| crystal | space group | system | theory | result | lab value |
|---|---|---|---|---|---|
| Li2CuW2O8 | P-1 | - | r²SCAN+U | density ρ 6.84 g/cm^3; signed distance to the hull of all other phases (positive above) -6 meV atom⁻¹ | - |
| β-Ga2Se3 | Cc | - | r2SCAN | ΔEf -0.70 eV per atom | Ga2Se3 (phase not stated): formation enthalpy -406 kJ/mol |
| Sr2MnSn2O8 | C2/m | (100) face | r²SCAN+rVV10 | E_vac − E_VBM 3.33 eV | - |
| AgZn2O(BO3) | P2_1/c | - | r2SCAN | density ρ 4.71 g/cm^3; signed distance to the hull of all other phases (positive above) 74 meV atom⁻¹; atomization energy per atom 4.49 eV per atom | - |
| Zr2Al4C5 | R-3m | He interstitial defect | r2SCAN | binding energy of a single interstitial He atom -1.91 eV; excess volume of the cell with one added He atom over the pristine cell 3.2 Å^3; change in total cell magnetisation on addition of one helium atom 0.00 Bohr magnetons | - |
| Rh2HfIn | I4/mmm | (110) surface | r2SCAN | E_vac − EF 3.95 eV | - |
| Na2CdS2 | P3m1 | (0001) face | r²SCAN+rVV10 | specific surface energy 0.46 J m-2 | - |
| CuInSnS4 | Imma | - | r²SCAN+rVV10 | V/N 20.5 Å^3/atom | - |
| Sc2NiSi3 | Fmmm | (113) face, no spin | r2SCAN | specific surface energy 1.48 J m-2 | - |
| WSeS | P-3m1 | - | HSE06 | calculated band-gap energy 1.35 eV | WSeS (P3m1): optical gap 1.84 eV (film, 1 layer, photoluminescence band centre) |
| Hf2Ti2N3 | C2/m | (31-1) face | RPBE | CO adsorption energy (RPBE) -1.639 eV | - |
| Ag7AsS6 | P213 | - | r2SCAN | electron effective mass for density of states calculations 0.28 m_e; DOS effective mass md* for holes 7.98 m_e; minimum energy separation to the next conduction band for states near the CBM 0.60 eV; electron effective mass in the lightest direction 0.31 m_e; heaviest principal electron mass 0.31 m_e; energy separation between the CBM and the opposite-spin conduction band edge 0.00 eV | - |
| Sr16GaRh7Ta8O48 | I4/m | (110) surface | r2SCAN | specific surface energy 1.40 J m-2 | - |
| Sr26InO27 | Fm-3m | - | r²SCAN0 | calculated band-gap energy 1.98 eV | - |
| RhNbO4 | I4_1md | - | r²SCAN+rVV10 | V/N 11.1 Å^3/atom | - |
| Zr2TaB6 | P6/mmm | (10-10) face | r2SCAN | E_vac − EF 4.20 eV | - |
| Rh3InSnSe2 | R-3m | - | r²SCAN+rVV10 | bulk modulus 117 GPa | - |
| Zn5SeS4 | I-4 | - | r²SCAN+rVV10 | G-modulus 34 GPa; modulus of elasticity 90 GPa | - |
| MgCd4O5 | P3m1 | - | HSE06 | calculated band-gap energy 0.94 eV | - |
| Nd3Pd5Sn5 | C2/m | (100) face | RPBE | energy of oxygen adsorption with the revised Perdew–Burke–Ernzerhof (RPBE) functional -1.13 eV; CO adsorption energy (RPBE) -0.79 eV; RPBE-calculated ΔE_ads(O) − ΔE_ads(CO) -0.346 eV | - |
| In2SnSe4 | Pnma | - | r²SCAN+rVV10 | ΔEf -0.60 eV per atom | - |
| Cu2CdGeSe4 | Pmn2_1 | neutral Cu vacancy | r2SCAN | net moment change per monovacancy (ΔM_vac) 0.00 Bohr magnetons | - |
| CaNiSi2O6 | C2/c | - | r²SCANh | ΔEf -2.88 eV per atom | - |
| Bi8VSi7O28 | P1 | - | r2SCAN | ΔEf -2.22 eV per atom | - |